{"formula": "ordered In₀.₅Ga₀.₅P₀.₅As₀.₅", "sg": "No. 6", "case": "(100) plane strained biaxially by +3%, remaining dimensions unchanged", "xc": "PET-OMat-S (machine-learned potential)", "energy relative to the unstrained structure [meV/atom]": 19.02, "average in-plane normal stress (+ tensile, − compressive) [GPa]": 3.776}
{"formula": "EuGaO3", "sg": "C2/m", "xc": "SevenNet-l3i5 (machine-learned potential)", "cell volume per atom [Å3/atom]": 14.5}
{"formula": "SnPtSe₄ (tin platinum selenide)", "case": "two-dimensional (2D) nanosheet", "xc": "PW91", "conduction band minimum below the vacuum level [eV]": 4.53}
{"formula": "C₂HfSi", "sg": "No. 186", "xc": "HSE06@PBE", "computed minimum direct energy gap [eV]": 1.897}
{"formula": "FeCo2Ni", "sg": "C2/m", "case": "+1.5% uniaxial strain along [010]", "xc": "LDA", "N(E) within ~0.2 eV of EF [states/eV per atom]": 1.117, "mean Fermi velocity ⟨vF⟩ [10⁵ m/s]": 2.544, "spin polarization P close to the Fermi level [%]": -69.31, "largest local magnetic moment (spin contribution) [Bohr magnetons]": 2.614}
{"formula": "Cd2AsCl", "sg": "R3m", "case": "+1.6% biaxial strain in the (0001) plane", "xc": "PBEsol", "lowest q = 0 optical phonon frequency ν_opt (minus sign if imaginary) [cm-1]": 25.33}
{"formula": "La2ScTiO6", "sg": "P4/mmm", "case": "at 3 GPa", "xc": "r2SCAN", "remark": "doubtful", "largest local magnetic moment (spin contribution) [Bohr magnetons]": 0.521}
{"formula": "ordered ZnS₀.₅Se₀.₅", "sg": "No. 156", "case": "(0001)-plane biaxial strain: +3%", "xc": "PBEsol", "remark": "without LO-TO splitting", "maximum zone-center phonon frequency (no LO-TO splitting) [cm-1]": 294}
{"formula": "Zr₄Ni₂In₅ intermetallic", "sg": "No. 10", "xc": "PBE", "net spin moment [μB/atom]": 0.00}
{"formula": "As₂O₈OsTa", "sg": "No. 82", "case": "constrained to the Sb₂TaOsO₈ lattice", "xc": "PBE", "net spin moment [μB/atom]": 0.07}
{"formula": "C₂Sr-II", "xc": "PBE", "cell volume per atom [Å3/atom]": 19.6, "observed": "volume = 19.25 Å³/atom (diffraction)"}
{"formula": "Co₃GeS₂Sn", "sg": "No. 166", "xc": "PET-OMat-S (machine-learned potential)", "E_f [eV atom⁻¹]": -0.32}
{"formula": "alpha-Zr", "sg": "P63/mmc", "case": "+3% biaxial strain in the (10-10) plane", "xc": "PET-OMat-S (machine-learned potential)", "cell volume per atom [Å3/atom]": 24.1, "observed": "unstrained Zr (P63/mmc): volume = 23.28 Å³/atom (diffraction)"}
{"formula": "BiSbSeTe₂", "sg": "No. 8", "xc": "r2SCAN", "remark": "doubtful: it includes the strain energy of another functional's geometry", "E_f [eV atom⁻¹]": -0.22}
{"formula": "MnCo", "sg": "P-6m2", "case": "on the lattice of TiCo", "xc": "LDA", "N(E) within ~0.2 eV of EF [states/eV per atom]": 1.811, "mean Fermi velocity ⟨vF⟩ [10⁵ m/s]": 1.718, "spin polarization P close to the Fermi level [%]": 8.63, "largest local magnetic moment (spin contribution) [Bohr magnetons]": 2.472}
{"formula": "Ta₃Si₅ (tantalum silicide)", "sg": "No. 123", "case": "15 GPa", "xc": "r2SCAN+rVV10", "N(E) within ~0.2 eV of EF [states/eV per atom]": 0.696}
{"formula": "SnSe₂ (tin selenide)", "case": "two-dimensional (2D) nanosheet, uniaxially strained in-plane by -1.2%, normal to a shortest lattice vector", "xc": "PET-OMat-S (machine-learned potential)", "energy relative to the unstrained structure [meV/atom]": 1.000, "uniaxial stress (tension positive) [N/m]": -0.625}
{"formula": "VWS₄ (vanadium tungsten sulfide)", "sg": "No. 14", "case": "5 GPa", "xc": "PBE", "N(E) within ~0.4 eV of EF [states/eV per atom]": 0.659, "spin polarization P close to the Fermi level [%]": 52.09, "largest local magnetic moment (spin contribution) [Bohr magnetons]": 1.873}
{"formula": "FeAuB₈ (iron gold boride)", "sg": "No. 12", "xc": "PBE", "remark": "doubtful", "N(E) within ~0.2 eV of EF [states/eV per atom]": 0.305}
{"formula": "α-H₂Mg", "sg": "No. 136", "case": "8 GPa", "xc": "r2SCAN", "computed energy gap [eV]": 4.43}
{"formula": "B20 MnSi", "sg": "No. 198", "case": "(001)-plane biaxial strain: -2.4%", "xc": "MACE-MPA-0 (machine-learned potential)", "energy relative to the unstrained structure [meV/atom]": 16.57, "average in-plane normal stress (+ tensile, − compressive) [GPa]": -9.561}
{"formula": "LiAgCl2", "sg": "R-3m", "xc": "PBE", "cell volume per atom [Å3/atom]": 19.8}
{"formula": "TiWCu4", "sg": "F-43m", "xc": "SCAN", "N(E) within ~0.2 eV of EF [states/eV per atom]": 0.796, "spin polarization P close to the Fermi level [%]": -15.01, "largest local magnetic moment (spin contribution) [Bohr magnetons]": 1.076}
{"formula": "HfSO5", "sg": "Pnma", "xc": "SevenNet-0 (machine-learned potential)", "polycrystalline shear modulus in the Voigt-Reuss-Hill approximation [GPa]": 38.16, "Hill Young's modulus EH [GPa]": 103.0}